Formula; Space group; Case; observed; Method; Remark; Highest zone-center phonon [cm⁻¹]
AlRbGeBr₆; P312, #149; -; -; PET-OMat-S (machine-learned potential); without LO-TO splitting; 278
aluminum tantalum oxide (AlTaO₄); F-43m, #216; on the lattice of AlVO4; -; PBEsol; without LO-TO splitting; 1233
indium gallium aluminum antimonide (InGaAlSb₃); P3m1, #156; -; -; PBEsol; without LO-TO splitting; 312
PtN2O2; R-3m; +4.5% biaxial strain in the (0001) plane; -; r2SCAN+D3(BJ); without LO-TO splitting; 2497
Ni₄AuCuSn₂ intermetallic; Amm2, #38; -; -; PBEsol; without LO-TO splitting; 237
Ba₂Pt₃ intermetallic; R-3m, #166; -; -; MACE-MPA-0 (machine-learned potential); without LO-TO splitting; 138
Ga₄InN₂As₃; R3m, #160; -; -; PBEsol; without LO-TO splitting; 605
MgGa2Se4; P-42m; -; -; PET-OMat-S (machine-learned potential); without LO-TO splitting; 284
zirconium sulfide (ZrS₃); P2₁/m, #11; +2% uniaxial strain along [100], other dimensions held; unstrained ZrS3 (P21/m): highest zone-centre phonon = 525 cm⁻¹ (Raman); HSE06+D3; without LO-TO splitting; 560
PbBe4SSe4; I-4m2; -; -; HSE06; without LO-TO splitting; 588
rhodium cadmium antimonide (Rh₃Cd₂Sb); P-3m1, #164; -; -; r2SCAN; without LO-TO splitting; 195
yttrium scandium aluminum nitride (YSc₅AlN₇); R3m, #160; -2% uniaxial strain along [1-100]; -; r2SCAN; without LO-TO splitting; 702
V₂TaSn intermetallic; Cmcm, #63; -0.75% biaxial strain in the (001) plane; -; HSE06; without LO-TO splitting; 298
ilmenite-type ZnSiO₃; R-3, #148; -1.5% uniaxial strain along [1-100]; -; PBEsol; without LO-TO splitting; 780
Hf4AlPC2; P-6m2; -; -; r2SCAN; without LO-TO splitting; 553
SrCaN4; C2; +2% uniaxial strain along [010], other dimensions held; -; r2SCAN; without LO-TO splitting; 1594
TiO2(B); C2/m; +1.5% uniaxial strain along [001], other dimensions held; TiO2 (C2/m): highest zone-centre phonon = 857 cm⁻¹ (nanostructure, Raman spectroscopy); PBEsol; without LO-TO splitting; 815
GeSi₂; C2/m, #12; -; -; PBEsol; without LO-TO splitting; 499
MoGeAs; P3₂12, #153; -; -; MACE-MPA-0 (machine-learned potential); without LO-TO splitting; 178
Cd5STe4; R3m; +0.8% uniaxial strain along [1-100]; -; CHGNet 0.3.0 (machine-learned potential); without LO-TO splitting; 190
Zn₂Sn₂Se₃Te; C2, #5; -; -; r2SCAN; "doubtful: it relaxed to a cell whose proportions differ from the given one's by over 8%; without LO-TO splitting"; 208
HgPb₂Se₂Te; P-3m1, #164; -; -; PET-MAD-S 1.6 (machine-learned potential); without LO-TO splitting; 138
barium zinc fluoride (Ba₂ZnF₆); P-3m1, #164; +0.75% uniaxial strain along [0001]; -; PBEsol; without LO-TO splitting; 445
ordered Sn₀.₁₂₅Ge₀.₁₂₅Si₀.₇₅; P-42m, #111; -; -; r2SCAN; without LO-TO splitting; 475
Ti3O; Cmcm; -; -; r2SCAN; without LO-TO splitting; 493
TaW₄ intermetallic; R-3m, #166; +2% biaxial strain in the (11-20) plane, other dimensions held; -; EAM (force field); without LO-TO splitting; 189
Cu2GeS3; Imm2; -2.25% uniaxial strain along [010]; -; HSEsol; without LO-TO splitting; 442
hafnium zirconium titanium sulfide (HfZrTi₂S₈); P3m1, #156; -1% uniaxial strain along [11-20]; -; r2SCAN+D3(BJ); without LO-TO splitting; 382
Cu2ZnBr4; P-42m; at 4.5 GPa; -; r2SCAN; without LO-TO splitting; 232
La₂Co₂Al intermetallic; Immm, #71; -; -; PBEsol; without LO-TO splitting; 320
ScAgCuIn intermetallic; F-43m, #216; +2% biaxial strain in the (001) plane; -; HSE06; without LO-TO splitting; 216
gold iridium selenide (AuIrSe₂); R-3m, #166; -; -; PET-OMat-S (machine-learned potential); without LO-TO splitting; 267